{"formula": "monoclinic YTaO4", "sg": "P2_1, No. 4", "case": "under biaxial strain of +1.6% in the (001) plane", "xc": "DFT-PBE", "calculated band gap [eV]": 3.11, "expt.": "YTaO4 (P2/c): optical gap 5.1 eV (at an unstated temperature, from absorption and luminescence, on a powder)"}
{"formula": "triclinic Sn4SiGe3N8", "sg": "P1, No. 1", "xc": "B3LYP", "calculated band gap [eV]": 2.49}
{"formula": "cubic K2SnCl6", "sg": "Fm-3m", "case": "+2% uniaxial strain along [111], other dimensions held", "xc": "DFT-r2SCAN", "calculated band gap [eV]": 3.01}
{"formula": "Ga3AlO6", "sg": "Cm", "xc": "DFT-PBEsol", "calculated band gap [eV]": 2.36, "expt.": "Al0.5Ga1.5O3 (alloy, monoclinic beta, C2/m): band gap 5.15 eV (film, XPS energy loss onset)"}
{"formula": "Al4NSb3", "sg": "Cmmm", "xc": "DFT-r2SCAN", "calculated band gap [eV]": 0.00}
{"formula": "SnPtS4", "case": "sheet, uniaxially strained by +3% along a shortest lattice vector", "xc": "DFT-PBEsol", "calculated band gap [eV]": 1.29}
{"formula": "BiSbTe3", "case": "sheet", "xc": "DFT-PBE", "calculated band gap [eV]": 0.77}
{"formula": "ScN", "sg": "P63/mmc", "xc": "PBE0", "calculated band gap [eV]": 2.12, "expt.": "ScN (Fm-3m): band gap 0.9 eV"}
{"formula": "orthorhombic Cd3HgSTe3", "sg": "Pmm2, No. 25", "case": "in the Zn3HgSTe3 lattice", "xc": "B3LYP", "calculated band gap [eV]": 1.51}
{"formula": "rhombohedral CdB2HfO6", "sg": "R-3, No. 148", "xc": "DFT-PBE", "calculated band gap [eV]": 4.06}
{"formula": "orthorhombic BaCdOSe", "sg": "Cmcm, No. 63", "case": "in the BaCoOSe lattice", "xc": "DFT-PBE", "calculated band gap [eV]": 1.39}
{"formula": "tetragonal ordered Sn0.0625Ge0.0625Si0.875", "sg": "P-42m, No. 111", "xc": "PBE0@PBE", "calculated band gap [eV]": 1.45}
{"formula": "Ge2SSe", "case": "sheet, +1.2% biaxial strain in its plane", "xc": "HSE06@PBE", "calculated band gap [eV]": 1.92}
{"formula": "β-TeO3", "case": "external pressure of 5 GPa", "xc": "GW (G0W0 from PBE)", "calculated band gap [eV]": 2.75, "expt.": "TeO3 (R-3c) at ambient pressure: band gap 3.1 eV (reanalysis of a published diffuse reflectance spectrum)"}
{"formula": "rhombohedral NaAsSeTe", "sg": "R3m, No. 160", "xc": "HSE06@PBE", "calculated band gap [eV]": 1.42}
{"formula": "Sn2GePb", "sg": "Pmm2", "xc": "DFT (LDA)", "calculated band gap [eV]": 0.00}
{"formula": "monoclinic ZrGeSiN4", "sg": "Pm, No. 6", "xc": "HSE06@PBE", "calculated band gap [eV]": 3.14}
{"formula": "Mo2S2SeTe", "sg": "P3m1", "case": "-1% uniaxial strain along [0001]", "xc": "PBE0@PBE", "calculated band gap [eV]": 1.45}
{"formula": "hexagonal TiMoN2", "sg": "P6_3/mmc, No. 194", "case": "under biaxial strain of -3% in the (0001) plane", "xc": "DFT-PBE", "calculated band gap [eV]": 0.00}
{"formula": "cubic In2O", "sg": "Pn-3m, No. 224", "xc": "AM05", "calculated band gap [eV]": 0.00}
{"formula": "rock-salt ZrN", "case": "under biaxial strain of +3% in the (110) plane", "xc": "DFT (LDA)", "calculated band gap [eV]": 0.00, "expt.": "unstrained ZrN (NaCl type, Fm-3m): band gap 0 eV (a metal, no gap)"}
{"formula": "Ba2HfZrO6", "sg": "P4/mmm", "xc": "PBE+D3(BJ)-ATM", "calculated band gap [eV]": 3.33}
{"formula": "Mo6AgS8", "sg": "R-3", "xc": "GFN1-xTB (tight binding)", "calculated band gap [eV]": 0.00, "expt.": "band gap 0 eV (Chevrel, a metal, no gap)"}
{"formula": "Co2Ni2PtSi3", "sg": "Pm", "case": "on the lattice of Co2Ni2GeSi3", "xc": "RPBE", "calculated band gap [eV]": 0.00}
{"formula": "trigonal TiPb2S6", "sg": "P-3m1, No. 164", "case": "under biaxial strain of +0.75% in the (0001) plane", "xc": "DFT (LDA)", "calculated band gap [eV]": 0.00}
{"formula": "hexagonal MoVS4", "sg": "P-6m2, No. 187", "case": "+1% (0001) biaxial strain, out-of-plane dimension fixed", "xc": "DFT (LDA)", "calculated band gap [eV]": 0.00}
{"formula": "RuPtNi4Si6", "sg": "I-42m", "xc": "DFT (LDA)", "calculated band gap [eV]": 0.00}
{"formula": "monoclinic In2SbBr", "sg": "Cm, No. 8", "xc": "r2SCAN+D3(BJ)", "calculated band gap [eV]": 0.69}
{"formula": "CdHg2Te3", "sg": "Imm2", "case": "-3% biaxial strain in the (010) plane", "xc": "DFT-PBEsol", "calculated band gap [eV]": 0.00}
{"formula": "monoclinic TaW2Mo3", "sg": "Pm, No. 6", "xc": "DFT (LDA)", "calculated band gap [eV]": 0.00}
{"formula": "orthorhombic ordered Cd0.5Zn0.5S", "sg": "Ima2, No. 46", "xc": "HSE06@PBE", "calculated band gap [eV]": 2.39}
{"formula": "trigonal Al4TeSe2S", "sg": "P3m1, No. 156", "xc": "GW (G0W0 from PBEsol)", "calculated band gap [eV]": 1.33}